CuGaS2 [Ama2]
functional: r2SCAN
density: 4.387 g/cm³
mean distance to the nearest neighbour: 2.258 Å
lattice constant a: 7.521 Å
lattice constant b: 7.509 Å
lattice constant c: 10.58 Å
observed: CuGaS2 (chalcopyrite, I-42d): density = 4.38 g/cm³ (298 K)

Li$_2$NiW$_2$O$_8$ [No. 2], -1% (010) biaxial strain
functional: mBJ
largest spin moment on one atom: 1.809 μB
observed: Li2NiW2O8 (P-1): ordered moment = 1.8 μB (for Ni, at 1.5 K, by neutron diffraction, on a powder)

ordered GaP$_{0.25}$As$_{0.75}$ [No. 115]
functional: PET-MAD-S 1.6 (machine-learned potential)
volume: 22.1 Å³/atom

Sc$_2$InGaO$_6$ [No. 187]
functional: SevenNet-0 (machine-learned potential)
shear modulus (Hill average): 60.85 GPa
Young's modulus (Hill average): 162.4 GPa
elastic constant C11: 252.6 GPa
elastic constant C12: 152.2 GPa
elastic constant C13: 113.8 GPa
elastic constant C33: 217.2 GPa

ordered Sb$_2$Se$_{1.5}$S$_{1.5}$ [No. 31], -0.8% (010) biaxial strain
functional: PBE+D3(BJ)
lattice constant a: 3.885 Å
lattice constant b: 11.57 Å
lattice constant c: 11.05 Å
density: 5.484 g/cm³
mean distance to the nearest neighbour: 2.603 Å
shortest distance from Se to its first shell of neighbours: 2.642 Å

InGaSSe, atomically thin sheet
functional: HSEsol
calculated smallest direct gap: 2.134 eV

B$_2$AsSb [No. 115], (001) in-plane biaxial strain of +2%, no out-of-plane cell relaxation
functional: WC
lowest optical phonon at the zone centre (negative if imaginary): 149.2 cm⁻¹

Cu$_2$Sb$_2$Se$_5$, atomically thin sheet, -2% equibiaxial in-plane strain
functional: WC
density of states within about 0.2 eV of the Fermi level: 0.587 states/eV per atom

PbRuO3 [Pm-3m]
functional: PW91
density of states within about 0.2 eV of the Fermi level: 0.536 states/eV per atom
spin polarisation near the Fermi level: -8.30 %
largest spin moment on one atom: 0.928 μB

Ba$_2$HgTeO$_6$ [No. 225]
functional: PBEsol
lowest optical phonon at the zone centre (negative if imaginary): -126.1 cm⁻¹

NbSe$_2$, atomically thin sheet
functional: LDA
density of states within about 0.2 eV of the Fermi level: 0.867 states/eV per atom
mean in-plane Young's modulus of the sheet: 82.50 N/m

TaReS$_2$Se$_2$, atomically thin sheet
functional: SevenNet-0 (machine-learned potential)
energy of formation: -0.62 eV/atom

Ba$_2$ScTaO$_6$ [No. 123]
functional: LDA
volume: 13.4 Å³/atom

CoAl$_2$O$_4$ spinel, +2.4% (001) biaxial strain
functional: PBEsol
calculated smallest direct gap: 0.873 eV
observed: CoAl2O4 (Fd-3m): band gap = 3.9 eV (powder, nanostructure, diffuse reflectance)

1T-NiTe$_2$ [No. 164], -1% (0001) biaxial strain
functional: PBE+D3(BJ)
lowest optical phonon at the zone centre (negative if imaginary): 87.73 cm⁻¹

ordered Ge$_{0.5}$Sn$_{2.5}$N$_4$ [No. 216]
functional: PBE
remark: doubtful
hole mass (harmonic mean over directions): 0.768 m_e